When α-Zr (P6_3/mmc) (-3.6% biaxial strain parallel to (0001)) is calculated with r2SCAN, the density of states within about 0.2 eV of the Fermi energy is 0.889 states/eV per atom, the average vF is 3.610 10⁵ m/s, the E_strain is 32.97 meV/atom and the ⟨σ∥⟩ (tension positive) is -5.994 GPa.
When NiAs-type CrSb is calculated with PBEsol, the magnetic moment per atom is 1.30 μB/atom.
When NbBaO2S (P4/mmm) is calculated with PBE, the density of states within about 0.2 eV of the Fermi energy is 0.265 states/eV per atom, the Hill shear modulus is 67.14 GPa, the modulus of elasticity (Hill average) is 170.1 GPa, the c11 is 251.0 GPa, the c12 is 127.1 GPa and the c13 is 41.49 GPa.
We ran LDA on GeSiCSn (Pmm2) (remark: doubtful: it includes the strain energy of another functional's geometry) and found that its formation enthalpy is 0.43 eV/atom.
We ran RPBE on MgGeN2 (P3m1) (+2% biaxial strain parallel to (0001)) and found that its atomic volume is 13.3 Å³ per atom.
We ran r2SCAN on WMoTa2S8 (P3m1) (-1.5% biaxial strain in the (0001) plane, other dimensions held) and found that its density of states within about 0.4 eV of the Fermi energy is 0.303 states/eV per atom.
We ran MACE-MPA-0 (machine-learned potential) on Sn2Hg2S2TeSe (Pmm2) and found that its lowest zone-center optical phonon frequency (negative if imaginary) is -67.04 cm⁻¹.
We ran r2SCAN+D3(BJ) on LiCl (I4/mmm) and found that its atomic volume is 19.3 Å³ per atom. Experimentally, LiCl (Fm-3m) has a volume of 17.00 Å³/atom (diffraction).
When AlGa2In2P5 (Cm) is calculated with HSE06@PBE, the calculated Eg^dir is 2.223 eV.
We ran PBE on schiavinatoite (BNbO4) and found that its reciprocal of the direction-averaged inverse hole effective mass is 1.903 m_0.
We ran SCC-DFTB (tight binding) on hcp Si (remark: doubtful: it includes the strain energy of another functional's geometry) and found that its structural energy difference relative to the Pm-3m form is 629.9 meV/atom.
When Al3GaMg2O8 (Cm) (under uniaxial strain of +1.5% in the [010] direction, other dimensions fixed) is calculated with PBEsol, the E_strain is 1.739 meV/atom and the σ (uniaxial, tension positive) is 4.072 GPa.
We ran GLLB-SC on Sn2HfS6 (P-3m1) and found that its calculated bandgap is 2.05 eV.
When NaTaSO2 (P4/mmm) (+2% biaxial strain in the (110) plane) is calculated with MACE-MPA-0+D3(BJ) (machine-learned potential), the atomic volume is 15.9 Å³ per atom.
We ran LDA on SiGe (P-3m1) and found that its c44 is 43.92 GPa.
When TiZrPb2O6 (Pmm2) is calculated with PBE, the atomic volume is 14.4 Å³ per atom.